DFT results

PtAu3 [C2/m], neutral Pt vacancy (V(Pt)), 32-atom cell, Pt-rich growth conditions by DFT-r2SCAN => formation energy 0.49 eV
(001)-oriented Sr4IrPd surface [C2/c], film 9.6 angstroms in thickness by DFT-PBEsol => work function 2.54 eV
ordered Mg0.2Hg0.4Zn0.4Te [I-4m2], Au atom occupying a Mg lattice site (Au(Mg)), 1/5 substitution by r²SCAN+SOC => substitution energy 2.49 eV
TiPdSi [Pnma], Bi atom occupying a Ti lattice site (Bi(Ti)), 1/8 substitution by DFT-HSE06 (remark: doubtful: it includes the strain energy of another functional's geometry) => substitution energy 4.12 eV
Ba3MnSb2O6 [P-3] by DFT-r2SCAN => density of states within about 0.4 eV of the Fermi level 0.195 states/eV per atom, spin polarisation near the Fermi level 18.08 %, largest spin moment on one atom 4.255 μB
BaAl2S4 [P4/nbm] by SevenNet-l3i5+D3(BJ) (machine-learned potential) => lowest optical phonon at the zone centre (negative if imaginary) 29.93 cm⁻¹
6H-BaRuO3 [P6_3/mmc], Mn atom occupying a Ru lattice site (Mn(Ru)) (site 2 of 2), 1/6 substitution by DFT-r2SCAN => lattice constant a 5.713 Å, lattice constant c 14.04 Å, mean distance from the doped site to its 6 nearest neighbours 1.923 Å, change in volume per atom 0.207 %
BeCdSe2 [Pna21], (100) surface, 6.7 Å film by DFT-HSE06 => surface energy 0.32 J/m²
AgRh3Pt5 [Fmm2] by DFT-PBEsol => longitudinal speed of sound in a polycrystal 4.709 km/s, transverse speed of sound in a polycrystal 2.308 km/s, elastic Debye temperature 315.2 K
(100)-oriented Co3Si surface [I4/mmm], film 5.3 angstroms in thickness by PBEsol+DMFT => largest lasting moment of a d shell in the paramagnet 1.558 μB, largest instantaneous moment of a d shell 1.831 μB
Y2ScN3 [Cmc2_1] by DFT-HSE06 (remark: doubtful: it includes the strain energy of another functional's geometry) => formation energy -1.79 eV per atom
Sc3Ir2Ni [P-3m1] by HSE12 => density of states within about 0.4 eV of the Fermi level 0.354 states/eV per atom
BeCN2 [I-4m2], (100) surface, 8.9 Å film by DFT-PBEsol => ionization energy 6.09 eV
Ni4ZnO5, (001) slab, approx. thickness: 7 Å, orientation: {110} (parent cubic basis), substitution: Fe for outermost Ni by DFT-r2SCAN => work function 3.66 eV
ordered ZnSn0.5Ge0.5As2 [I-4], Pb atom occupying a Sn lattice site (Pb(Sn)), 1/5 substitution by DD-r²SCANH => calculated widest gap near the Fermi level 0.757 eV, calculated gap between filled and empty levels 0.757 eV
Ti2TaIr, (110) slab, thickness ~9 Å, Ni replacing the outermost Ir atoms by DFT-PBEsol => density of states within about 0.2 eV of the Fermi level 1.060 states/eV per atom
TiMoN [P4/nmm] by DFT-PBEsol => volume 11.6 Å³ per atom
L12 Ni3Fe [Pm-3m], In atom occupying a Ni lattice site (In(Ni)), 16.7% In substitution by vdW-DF-cx => density of states within about 0.4 eV of the Fermi level 1.084 states/eV per atom, spin polarisation near the Fermi level -65.58 %, net spin moment of the cell 8.176 μB, largest spin moment on one atom 2.659 μB
Hg2SeTe [Pmn21], (110) surface, 12.0 Å film by optB88-vdW (remark: doubtful: the cells may differ in a second way, such as a distortion that only some of them made, so their differences needn't come from the stated change) => ionization energy 5.23 eV
W2ReO9 [Cmmm], neutral O vacancy (V(O)) (site 4 of 4), 24-site supercell by DFT-r2SCAN => mean outward shift of the defect site's first shell of neighbours 0.084 Å, largest shift of a host atom 0.236 Å
(11-20)-oriented ZnAlAsS surface [R3m], film 9.8 angstroms in thickness by DFT-HSE06 => mean distance to the nearest neighbour 2.330 Å, distance between the film's outermost nuclei 8.509 Å, shortest distance between two atoms 2.227 Å
MgCdZnSe3 [Cm], neutral Se vacancy (V(Se)) (next to 2 Cd, 1 Mg and 1 Zn), 36-site supercell by DFT-r2SCAN => mean outward shift of the defect site's first shell of neighbours -0.243 Å, largest shift of a host atom 0.714 Å
Ti3TaRu2 [P4/mmm], Nb atom occupying a Ta lattice site (Nb(Ta)), 1/4 substitution by PET-OMAD-S (machine-learned potential) => substitution energy -0.03 eV
Nb5Se4 [I4/m], Y atom occupying a Nb lattice site (Y(Nb)) (7-fold site), 1/15 substitution by DFT-HSE06 (remark: doubtful: it includes the strain energy of another functional's geometry) => substitution energy -0.96 eV
SiSbSe3, neutral Sb vacancy (V(Sb)) in a sheet, 30-site supercell by DFT-r2SCAN => height between the outermost atoms 3.694 Å, mean outward shift of the defect site's first shell of neighbours -0.095 Å, largest shift of a host atom 0.329 Å
RbC2O2 [P-1], As substituting for C, 1 in 12 by DFT-r2SCAN => substitution energy 1.91 eV
MoReSn2S8 [P1], In atom occupying a Sn lattice site (In(Sn)) (site 1 of 2), 1/6 substitution by r²SCAN+rVV10 => lattice constant a 3.330 Å, lattice constant b 6.201 Å, lattice constant c 12.35 Å, mean distance from the doped site to its 6 nearest neighbours 2.647 Å, change in volume per atom -0.085 %
CaMgS2O8 [P-3m1] by DFT-PBEsol => mean electronic relative permittivity 2.608, long-wavelength refractive index (mean over directions) 1.615, birefringence (extraordinary less ordinary index) -0.045
GeS [P3m1], two-dimensional crystal, number of layers: 2 by DFT (LDA) (remark: doubtful) => electron affinity 5.09 eV; vs observed: GeS (Pnma): electron affinity = 4.11 eV (photoemission ionisation energy minus band gap)
VGa4 [Im-3m] by DFT-r2SCAN => magnetic moment 0.17 μB per atom
Pd2Te2SeS [P21], (100) surface, 18.3 Å film by BEEF-vdW => work function 5.03 eV
(100)-oriented BaCuBSe3 surface [C2/m], film 15.4 angstroms in thickness by DFT-PBEsol (remark: doubtful: the cells may differ in a second way, such as a distortion that only some of them made, so their differences needn't come from the stated change) => ionization energy 3.82 eV